First-principles data

[LAK] cubic GaSb, +2% biaxial strain in the (001) plane: calculated energy band gap = 0.00 eV [lab value: unstrained GaSb (cubic, F-43m): band gap 0.72 eV (300 K)]
[PBE+U] CaMnCO4 (Ccc2): a-axis length = 8.721 Å, lattice constant b = 15.82 Å, lattice parameter c = 6.092 Å
[PBE] AlIn3O6 (Pm): calculated energy band gap = 0.66 eV
[PBE] HfWO5 (Pmn21), +2% biaxial strain in the (010) plane: harmonic average of the effective mass of holes over crystal directions = 3.334 m_e, strain energy per atom = 12.13 meV/atom, average in-plane stress (tensile positive) = 6.445 GPa
[rev-vdW-DF2] Zr2Si (R-3m): lowest ω_opt(Γ) (< 0 if imaginary) = 177.0 cm^-1
[PBE+D3(BJ)] LiBiO2 (R-3m): calculated minimum direct band gap = 1.343 eV
[PBE] goethite (HFeO2) (Pnma), +0.75% biaxial strain in the (001) plane (remark: not the ground state): a-axis length = 10.01 Å, lattice constant b = 3.030 Å, lattice parameter c = 4.622 Å, volumetric mass density = 4.211 g/cc, average nearest-neighbor distance ⟨dNN⟩ = 1.415 Å, shortest center-to-vertex distance in the O coordination polyhedron = 1.005 Å [lab value: HFeO2 (Pnma): a = 9.956, b = 3.021, c = 4.608 Å (295 K, on the paper's own axes); unstrained HFeO2 (goethite (α), Pnma): density 4.3 g/cm³]
[PBEsol] TaNbS2Se2, sheet, +2% uniaxial strain along a shortest lattice vector: DOS within ~0.2 eV of EF = 0.514 states/eV per atom, strain energy per atom = 3.084 meV/atom, 2D uniaxial stress σ (positive in tension) = 1.516 N/m